How well do first-principles methods describe LiBa2GaS4 (P21/m)?

### Band gap
| source | value | notes |
|---|---|---|
| expt. | 3.54 eV | diffuse reflectance |
| r²SCAN+rVV10 | 2.47 eV | calculated |
| TASK | 3.54 eV | calculated |
| hybrid DFT (HSE06) | 3.06 eV | calculated |